r2SCAN gives Mn2Ag3 (#139) (remark: not the ground state) a volume per atom of 17 Å3/atom. PET-OMAD-S (machine-learned potential) gives Zr4TaN4 (#87) a volume per atom of 13 Å3/atom. PBEsol gives VW8 (#139) a volume per atom of 15 Å3/atom. r2SCAN predicts that Mo6Ni7 (#166) (+1% uniaxial strain along [1-100]) has a volume per atom of 13 Å3/atom. r2SCAN gives La8As2Te4SeS (#12) a volume per atom of 31 Å3/atom. PBEsol predicts that CrNb2CN2 (#139) has a volume per atom of 10 Å3/atom. PBEsol gives Fe3Ir4Si (I4/mmm) a volume per atom of 13 Å3/atom. rev-vdW-DF2 gives N2Te3O (Cc) a volume per atom of 20 Å3/atom. r2SCAN gives Au3Ni4 (#12) (spins ferromagnetic) a volume per atom of 14 Å3/atom. MACE-MPA-0 (machine-learned potential) predicts that Mg4HfTiO8 (#2) has a volume per atom of 13 Å3/atom. LDA gives MnAlPb (P4/nmm) (remark: doubtful) a volume per atom of 17 Å3/atom. HSE06 predicts that Sc4RhCo2Hg (#166) (remark: doubtful) has a volume per atom of 18 Å3/atom. r2SCAN+D3(BJ) predicts that C4H5BrN2O (P-1) has a volume per atom of 11 Å3/atom. Measurements on C4H5BrN2O (P-1) find a volume of 11.53 Å³/atom (293 K, diffraction). PBEsol predicts that Hf4Fe4Ir2Rh2AlIn3 (#42) has a volume per atom of 15 Å3/atom. HSE12s predicts that Ti5Pt4Au (#123) has a volume per atom of 15 Å3/atom. PBEsol gives AgInTe2 (I-42d) a volume per atom of 33 Å3/atom. Experiment gives AgInTe2 (I-42d) a volume of 33.02 Å³/atom (diffraction). r2SCAN gives Co4NiPt4Cu (#8) (at 4.5 GPa) a volume per atom of 13 Å3/atom. r2SCAN predicts that MgScAl6 (#123) has a volume per atom of 17 Å3/atom. PBEsol predicts that ZrRhPdCo (#47) has a volume per atom of 14 Å3/atom. rigid-ion Morse (force field) predicts that BaAl4O7 (#15) (+3.6% uniaxial strain along [001]) has a volume per atom of 13 Å3/atom. N12 gives SrAu2Ga2 (#129) a volume per atom of 21 Å3/atom. rVV10 predicts that In7GaSe5S3 (#156) (at 4.5 GPa) has a volume per atom of 26 Å3/atom. MACE-MPA-0 (machine-learned potential) predicts that Zr3Ni4 (#139) has a volume per atom of 16 Å3/atom. PBEsol gives NbCu3 (#225) a volume per atom of 13 Å3/atom. PBEsol gives In4AlPSb4 (#160) a volume per atom of 32 Å3/atom. HSE06 gives CdPb3Se4 (I-42m) a volume per atom of 37 Å3/atom. PBEsol predicts that AgCu2Br4 (P-42m) (at 1 GPa) has a volume per atom of 25 Å3/atom. rev-vdW-DF2 gives MnFeSe2 (#115) (+3% uniaxial strain along [001]) a volume per atom of 19 Å3/atom. PET-OMat-S (machine-learned potential) gives Mg4Mo2N (I4/mmm) a volume per atom of 18 Å3/atom. HSE06 gives Sr4CaZn (#123) (-1.2% biaxial strain in the (001) plane) a volume per atom of 45 Å3/atom. r2SCAN predicts that coesite (silicon dioxide) has a volume per atom of 11 Å3/atom. When it is measured, the volume is 11.45 Å³/atom (diffraction). rev-vdW-DF2 predicts that NbMoSeTe3 (#187) (-2.25% uniaxial strain along [1-100]) has a volume per atom of 24 Å3/atom.